Simulation summary

When Ti in P6/mmm (at 2 GPa) is calculated with PET-OMAD-S (machine-learned potential), the lowest optical phonon frequency at Γ (imaginary shown as negative) is 124.6 cm⁻¹. When Y3In2Al3N8 in Cm (-1.6% biaxial strain in the (001) plane) is calculated with DFT-PBEsol (remark: doubtful), the harmonic mean of the directional hole effective masses is 0.674 m_e. Experimentally, AuAl2 (α) has a formation enthalpy of -126.4 kJ/mol, or -0.4367 eV/atom. When AuAl₂ intermetallic in P3̄m1 is calculated with AM05, the E_f is -0.22 eV atom⁻¹. We ran PBE+D3(BJ) on W₂Mo₂SSe₇ in Pm (biaxially strained by +3% in the (001) plane) and found that its effective mass of electrons is 0.74 m_e. When MnFeNi₆ intermetallic in P4/mmm (+2% biaxial strain parallel to (001), zero out-of-plane strain) is calculated with MEAM (force field), the strain energy is 10.58 meV per atom and the average in-plane normal stress (+ tensile, − compressive) is 7.154 GPa. We ran rSCAN on Ba2SrTi3O9 in Cm (remark: doubtful: it includes the strain energy of another functional's geometry) and found that its E_f is -3.47 eV atom⁻¹. When AlLuO3 in P3m1 is calculated with DFT (LDA), the calculated energy band gap is 2.72 eV. When MgZn3O4 (alloy, P63mc) is measured, the band gap is 3.83 eV (film, optical absorption). When MgZn₃O₄ (magnesium zinc oxide) in Amm2 (biaxially strained by -2.4% in the (010) plane) is calculated with PBE0@PBE, the calculated energy band gap is 3.87 eV. When Mo₃Al₅ intermetallic in P4/mmm is calculated with DFT (r2SCAN), the unit-cell edge length a is 3.803 Å, the c-axis lattice parameter is 8.338 Å, the D_calc is 5.821 g/cm3, the mean nearest-neighbour (NN) spacing is 2.689 Å, the shortest Al–neighbor distance in the first coordination shell is 2.689 Å and the longest Al–X distance (X = first-shell neighbor) is 2.825 Å. We ran Stillinger-Weber (force field) on Zn3S2Se in P3m1 and found that its V/N is 20.9 Å³/atom. When CdAl₄As₄S in R3m is calculated with DFT (r2SCAN), the effective mass of electrons is 0.34 m_e. When rhombohedral MoS₂ (biaxially strained by +0.75% in the (0001) plane) is calculated with SevenNet-l3i5+D3(BJ) (machine-learned potential), the strain energy is 1.621 meV per atom and the average in-plane normal stress (+ tensile, − compressive) is 1.960 GPa. When MoWSSe₃ in P3m1 is calculated with PBE+D3(BJ), the V/N is 19.2 Å³/atom. When Pb₂HfSnO₆ (lead hafnium tin oxide) in Pmm2 is calculated with MACE-MPA-0 (machine-learned potential), the E_f is -2.14 eV atom⁻¹. When In₂Te₅ (indium telluride) in I4/m (uniaxial strain ∥ [001]: +2.25%, transverse dimensions constant) is calculated with DFT-PBEsol, the strain energy is 2.701 meV per atom and the σ (uniaxial, tension positive) is 1.145 GPa. We ran DFT-PBEsol on MgZnW₂O₈ (magnesium zinc tungsten oxide) in P2 (uniaxial strain ∥ [001]: +1%, transverse dimensions constant) and found that its mean nearest-neighbour (NN) spacing is 1.885 Å, its shortest Mg–neighbor distance in the first coordination shell is 2.075 Å and its longest Mg–X distance (X = first-shell neighbor) is 2.140 Å.